Calculations on TiSiO4 (P2) with GGA-PBEsol yield a shortest distance from O to its first shell of neighbours of 1.624 Å and a longest distance from O to its first shell of neighbours of 1.811 Å.

With SCAN, we obtain for Tl2CrMnCl6 (P4/mmm) a calculated band gap of 0.0 eV.

When YTiO3 (orthorhombic perovskite (GdFeO3 type), Pnma) is measured, the bulk modulus is 163 GPa (295 K, synchrotron powder XRD in diamond-anvil cell). Calculations on YTiO3 (Pm-3m) with LDA yield a bulk modulus of 226 GPa.

In experiments on Ge3N4 (phase not stated), the formation enthalpy is -15.7 kcal/mol (298 K). With GGA-PBE, we obtain for beta-Ge3N4 (starting from the P63 structure) (remark: doubtful: it includes the strain energy of another functional's geometry) a formation energy of -0.1 eV/atom.

Measurements on unstrained SiC (R3m) find a volume of 10.33 Å³/atom (diffraction). Calculations on 4H-SiC (P63mc) (+2.4% uniaxial strain along [1-100]) with PBE+D3 yield a volume of 11 Å³/atom.

Experimentally, YScO3 (perovskite, Pnma) has a density of 4.931 g/cm³ (from unit-cell volume). Calculations on YScO3 (P63/mmc) with GGA-PBEsol yield a lattice constant a of 3.550 Å, a lattice constant c of 12.20 Å, a density of 4.535 g/cm³ and a mean distance to the nearest neighbour of 2.096 Å.

Calculations on PbWSe4 (P2/m) with rev-vdW-DF2 yield a formation energy of -0.2 eV/atom.

Calculations on MoSiC2 (P3m1) (at 16 GPa) with RPBE yield a density of states within about 0.2 eV of the Fermi level of 0.403 states/eV per atom.

With GGA-PBEsol, we obtain for cubic Ag2O a lowest optical phonon at the zone centre (negative if imaginary) of 43.77 cm⁻¹.

In experiments on SrSnO3 (Pnma), the volume is 13.07 Å³/atom (diffraction). Calculations on cubic perovskite SrSnO3 with rev-vdW-DF2 yield a volume of 14 Å³/atom.

With LDA, we obtain for InSnTe2 (P4/mmm) (-0.5% biaxial strain in the (001) plane) (remark: without LO-TO splitting) a highest zone-center phonon of 104 cm-1.

Calculations on ordered Hf0.6Zr0.4N (C2/m) (+4.5% equibiaxial strain in (001)) with GGA-PBEsol yield a density of states within about 0.2 eV of the Fermi level of 0.333 states/eV per atom.

With LDA, we obtain for Ni (Fm-3m) (remark: doubtful: the average over energy may be far from the value at the Fermi level itself, and can even change the other way) a density of states within about 0.4 eV of the Fermi level of 2.182 states/eV per atom.

Experimentally, CsCoCl3 (P63/mmc) has an ordered moment of 3.11 μB (single crystal, for Co, neutron diffraction). Calculations on CsCoCl3 (P63/mmc) (ferromagnetic) with AM05 yield a density of states within about 0.2 eV of the Fermi level of 0.874 states/eV per atom, a spin polarisation near the Fermi level of -99.99 % and a largest spin moment on one atom of 2.456 μB.

With GGA-PBE, we obtain for Mn2NCl (P3m1) (↑↓↑↓ spin stacking of (11-20) planes) a density of states within about 0.2 eV of the Fermi level of 0.228 states/eV per atom, a largest spin moment on one atom of 3.583 μB and an energy relative to the ferromagnetic start of -126.2 meV per Mn atom.

Calculations on TiNbN2 (Fd-3m) with GGA-PBE yield a longitudinal speed of sound in a polycrystal of 8.527 km/s, a transverse speed of sound in a polycrystal of 4.751 km/s and an elastic Debye temperature of 726.4 K.